DFT results

| Formula | Space group | System | observed | Theory | Cell volume per atom [Å³ per atom] |
|---|---|---|---|---|---|
| rock-salt SnAs | - | - | - | PBEsol | 23.3 |
| Sc₂CoZn | Fm3̄m | - | - | r2SCAN | 17.1 |
| Zr₂NiRu | Fm3̄m | - | - | r2SCAN | 17.0 |
| Ga3SiCN3 | P3m1 | no spin | - | HSE06+D3 | 10.8 |
| Ga₂ZrF₆ | P3̄m1 | - | - | r2SCAN+rVV10 | 18.3 |
| HfNi₁₂Zn₃ | P4/mmm | - | - | r2SCAN | 11.4 |
| Cr2Rh2N | P4/mmm | - | - | r2SCAN | 12.2 |
| Al₃CrO₆ | R3 | - | - | r2SCAN+U | 8.8 |
| YCu₂P₂ | P3̄m1 | - | - | r2SCAN | 16.8 |
| Ag4Bi2O5 | Pnna | - | volume = 16.22 Å³/atom (diffraction) | r2SCANh | 16.6 |
| α-Y | - | - | volume = 33.01 Å³/atom (diffraction) | r2SCAN | 33.7 |
| TbPO4 | I41/amd | - | volume = 12.19 Å³/atom (diffraction) | r2SCAN | 12.1 |
| Sb2OSe2 | P4/nmm | - | - | rev-vdW-DF2 | 22.5 |
| Cs₂NaScI₆ | Fm3̄m | - | - | r2SCAN+rVV10 | 42.0 |
| Na₂Ni₇O₁₄ | P1̄ | - | - | r2SCANh | 11.5 |
| YMoB₄ | Pbam | - | volume = 10.51 Å³/atom (diffraction) | HSE06 | 10.5 |
| K₂Ga₃ | I4/mmm | - | - | r2SCAN | 27.3 |
| Cs₂TcF₆ | P3̄m1 | - | volume = 18.66 Å³/atom (200 K, diffraction) | r2SCAN | 18.8 |
| La₃AlSe₆ | Cmc2₁ | - | - | HSE06+D3 | 28.0 |
| Li₂CoGeO₄ | Pc | - | - | r2SCAN+U | 10.9 |
| TlCoF5 | C2/c | - | - | r2SCAN | 14.4 |
| Sc₂Ni₃ | I4/mmm | - | - | r2SCAN | 14.5 |
| Nb2Ru3Cd | P4/mmm | - | - | r2SCAN | 16.1 |
| GdPd₂O₄ | I4₁/a | - | - | r2SCAN | 12.1 |
| Sc₅SbSe₅ | C2/m | - | - | r2SCAN | 23.0 |
| Sc₃Fe₇B₂ | R3̄m | - | - | r2SCAN | 12.7 |
| V₄W₃Al | Pmmm | - | - | PBEsol | 14.1 |
| TiSe₂ | Fd3̄m | - | TiSe2 (P-3m1): volume = 21.80 Å³/atom (diffraction) | r2SCAN+rVV10 | 22.1 |
| Rb₂Mg₅Ga₃ | I4/mmm | - | - | r2SCAN | 27.5 |
| Sr₂RuN₂ | I4/mmm | - | - | r2SCAN | 19.2 |
| Sr₃HoRhO₆ | R3̄c | - | - | r2SCAN+rVV10 | 14.0 |
| BaSrZnWO₆ | I4̄ | - | - | r2SCAN | 13.0 |